Calculated properties

Within r2SCAN+D3(BJ), tetragonal Sc3Ru2Al (P4/mmm) is found to have an atomic volume of 17 Å³ per atom.

Within GGA-PBEsol, cubic Nb3As (Pm-3n) is found to have an atomic volume of 16 Å³ per atom. Measurements on Nb3As (P42/n) find a volume of 17.22 Å³/atom (diffraction).

hexagonal MoN2 (P63/mmc) (at 15 gigapascals) was studied in PET-OMat-S+D3(BJ) (machine-learned potential), where its atomic volume equals 9 Å³ per atom.

tetragonal Rb2HgGeSe4 (I-4) was studied in GGA-PBEsol, where its atomic volume equals 32 Å³ per atom.

Within SevenNet-0 (machine-learned potential), tetragonal CoPtNi2 (P4/mmm) is found to have an atomic volume of 12 Å³ per atom.

Within HISS, orthorhombic Hf6W3Pd2Au (Cmmm) is found to have an atomic volume of 18 Å³ per atom.

Within r²SCAN, orthorhombic SiTeS (I212121) is found to have an atomic volume of 29 Å³ per atom.

Within HSE, tetragonal Nb5Mo3 (P4/mmm) (at 3 gigapascals) is found to have an atomic volume of 17 Å³ per atom.

tetragonal YTaO4 (I41/amd) was studied in GGA-PBEsol, where its atomic volume equals 14 Å³ per atom. Experiment gives YTaO4 (P2/c) a volume of 12.25 Å³/atom (diffraction).

Within PET-OMat-S (machine-learned potential), orthorhombic MgScCu2Ag2 (Imm2) is found to have an atomic volume of 17 Å³ per atom.

Within AM05, B1 SrO (at 12 gigapascals) is found to have an atomic volume of 15 Å³ per atom. Experimentally, SrO (Fm-3m) at ambient pressure has a volume of 14.99 Å³/atom (diffraction).

Within HSE, orthorhombic CsKTlTaSe4 (I222) is found to have an atomic volume of 36 Å³ per atom.

Within DFT-LDA, rhombohedral AgPbP (R3m) is found to have an atomic volume of 28 Å³ per atom.

IrPtGeSi (Pmn21) was studied in GGA-PBEsol, where its atomic volume equals 15 Å³ per atom.

Sc2PBi (P63/mmc) (+0.5% biaxial strain in the (11-20) plane) was studied in DFT-LDA (remark: doubtful: it relaxed to a cell whose proportions differ from the given one's by over 8%), where its atomic volume equals 21 Å³ per atom.

rhombohedral Ag2Zn3Al3 (R32) was studied in GGA-PBEsol, where its atomic volume equals 16 Å³ per atom.

Within BEEF-vdW, hexagonal Ti2PtLiIn2 (P-6m2) is found to have an atomic volume of 18 Å³ per atom.

Within GGA-PBEsol, PdAg8 (I4/mmm) is found to have an atomic volume of 16 Å³ per atom.

Within r2SCAN+D3(BJ), trigonal AlSCl (P3m1) (under uniaxial strain of +1.5% in the [1-100] direction) is found to have an atomic volume of 23 Å³ per atom.

hexagonal KGaGe (P63/mmc) was studied in PET-MAD-S 1.6+D3(BJ) (machine-learned potential), where its atomic volume equals 27 Å³ per atom.

tetragonal Ti5SnIn2O2 (I4/mmm) was studied in r²SCAN, where its atomic volume equals 16 Å³ per atom.

cubic Sr2FeWO6 (Fm-3m) was studied in r²SCAN, where its atomic volume equals 12 Å³ per atom. Experiment gives Sr2FeWO6 (P21/c) a volume of 12.57 Å³/atom (diffraction).

tetragonal Li2MnSnSe4 (I-4) (+1.5% biaxial strain parallel to (001)) was studied in r²SCAN, where its atomic volume equals 26 Å³ per atom.

Within GGA-PBEsol, MgZn4S4Se (R3m) is found to have an atomic volume of 20 Å³ per atom.